First-principles data

Ga2AlP3 (P3m1), (11-20) surface, 5.8 Å film | DFT (LDA) | calculated Eg (direct): 0.596 eV
ScHO2 (Cmc2_1, #36), 2D slab, 2 layers | r²SCAN+D3(BJ) | calculated Eg (direct): 4.908 eV
(11-20) BeZn2S3 surface (P3m1, #156), 5.5 Å film | HSE06@PBE | calculated Eg (direct): 3.770 eV
(001) GeSi3 surface (P2/m, #10), 6.8 Å film, hydrogen-capped | HSE06@PBE | calculated Eg (direct): 1.733 eV
Mg2Ge3O8, (100) thin film, about 10 Å thick (on the ordered crystal's own axes) | DFT (LDA) | calculated Eg (direct): 3.379 eV
(010) Cd2SnO4 surface (Pbam, #55), 14.9 Å film | HSE06@PBE | calculated Eg (direct): 1.928 eV
(010) In2GaAlAs4 surface (Cm, #8), 10.5 Å film | LAK | calculated Eg (direct): 1.389 eV
Mo2SeS3 (Cm, #8) | LDA (VWN) | calculated Eg (direct): 1.387 eV
(001) Ge surface, 13.0 Å film, hydrogen-capped | HSE03 | calculated Eg (direct): 1.226 eV
BN (P-6m2) | SCAN | calculated Eg (direct): 4.971 eV [experiment: BN (hexagonal (h-BN), P63/mmc): smallest direct gap = 6.45 eV (film, doped, 300 K, photocurrent excitation spectroscopy)]
(110) ZrPtGe surface (F-43m, #216), 10.8 Å film | DFT-r2SCAN | calculated Eg (direct): 0.285 eV
(010) LiBeBO3 surface (P-1, #2), 4.0 Å film | HSE06@PBE | calculated Eg (direct): 6.118 eV
(010) GaAl2P3 surface (Imm2, #44), 11.6 Å film | GLLB-SC | calculated Eg (direct): 2.838 eV
WMoSe4 (C2/m, #12), 2D slab, 2 layers | PBE+D3(BJ) | calculated Eg (direct): 1.314 eV [experiment: bulk WMoSe4 (alloy, P63/mmc): smallest direct gap = 1.56 eV (optical absorption at room temperature)]
β-NaS (P63/mmc), (11-20) surface, 11.3 Å film | HSE06@PBE | calculated Eg (direct): 2.278 eV
(010) Al6As5P surface (Cm, #8), 12.1 Å film | HSE06@PBE | calculated Eg (direct): 2.260 eV
4H-SiC | PBE0@PBE | calculated Eg (direct): 5.047 eV [experiment: SiC (cubic, F-43m): smallest direct gap = 6.0 eV (300 K)]
ScAlN2 (Pna21) | BLYP | calculated Eg (direct): 3.075 eV
wurtzite AlP (P63mc), (10-10) surface, 13.5 Å film | DFT-PBE | calculated Eg (direct): 1.941 eV [experiment: bulk AlP (F-43m): smallest direct gap = 3.56 eV (300 K)]
(11-20) Zn2SSe surface (R3m, #160), 7.8 Å film | DFT-HSE06 | calculated Eg (direct): 3.347 eV
Ga2Al3P3As2 (Imm2), (100) surface, 5.9 Å film | DFT-PBE | calculated Eg (direct): 0.686 eV
(110) InN surface (F-43m, #216), 5.3 Å film | DFT-PBEsol | calculated Eg (direct): 0.749 eV [experiment: bulk InN (zincblende, F-43m): band gap = 0.61 eV (direct)]
orthorhombic MgGeN2 (Pna21), (100) surface, 13.8 Å film | HSE03 | calculated Eg (direct): 2.414 eV [experiment: MgGeN2 (Pna21): band gap = 4.28 eV (film, optical transmittance)]
InAlSb2 (R3m), (11-20) surface, 11.1 Å film | HSE06@PBE | calculated Eg (direct): 1.310 eV